DFT results

the study of a defect (r2SCAN+rVV10, against HSE06's band edges) predicts that interstitial H in monoclinic Ca2BiI (C2/m, No. 12) has a formation energy of interstitial H⁺ at the valence-band top of 0.78 eV and a defect's formation energy in mid-gap, under the growth that favours it of 1.21 eV.
DFT-PBE predicts that hexagonal RhB has a volume of 10.2 Å³ per atom.
DFT-r2SCAN gives trigonal Cu2Al3 (P-3m1, No. 164) a volume of 14.5 Å³ per atom.
DFT-r2SCAN gives tetragonal BaRh2B2 (I4/mmm, No. 139) a density of 6.93 g/cm³, an energy above competing phases of -44 meV/atom, a cohesive energy of 5.64 eV/atom and a states at Fermi level of 0.22 per eV per atom.
HSE06+D3 predicts that HgIn2Se4 (I-4) has an energy of formation of -0.56 eV per atom.
DFT-r2SCAN gives Ruddlesden-Popper Sr2HfO4 a density of 6.51 g/cm³, an energy above competing phases of 25 meV/atom and a cohesive energy of 6.48 eV/atom.
Experiment gives GaTeCl (Pnnm) a volume of 28.80 Å³/atom (diffraction). r2SCAN+rVV10 predicts that trigonal GaTeCl (P3m1, No. 156) has a volume of 30.6 Å³ per atom.
DFT-r2SCAN gives tetragonal LiBa2LuSi2 (P-4m2, No. 115) an energy of formation of -0.53 eV per atom.
DFT-r2SCAN predicts that orthorhombic Y3Ni2PdTl3 (Cmcm, No. 63) has a volume of 22.1 Å³ per atom.
learned potential, on a structure that it relaxed and DFT didn't predicts that a L10 VRh(101) slab has an adsorption energy of H by a learned potential, which relaxed the structure of -0.84 eV, an adsorption energy of N by a learned potential, which relaxed the structure of -1.32 eV and an adsorption energy of H less that of N by a learned potential, which relaxed the structure of 0.47 eV.
DFT-r2SCAN gives wurtzite-stannite Li2CdGeS4 a net moment of 0.00 μB per atom.
DFT-r2SCAN predicts that cubic NdRhSi (P2_13, No. 198) has a density of 7.27 g/cm³, an energy above competing phases of 3 meV/atom and a states at Fermi level of 0.28 per eV per atom.
the study of a defect (r2SCAN, against HSE06's band edges, with one trapped carrier's self-interaction removed) predicts that substitutional Na on the Ca site in rhombohedral Li2Ca3S4 (R-3m, No. 166) has a defect's formation energy in mid-gap, under the growth that favours it of -0.41 eV.
DFT-HSE06 gives triclinic AgSnF7 (P-1, No. 2) a computed least direct gap of 3.06 eV.
DFT-PBE predicts that the (001) surface of La6InN3 (Amm2) has a surface energy of 0.46 J/m².
DFT-r2SCAN predicts that hexagonal CsLiY2O4 (P6_3/mmc, No. 194) has an energy of formation of -2.96 eV per atom.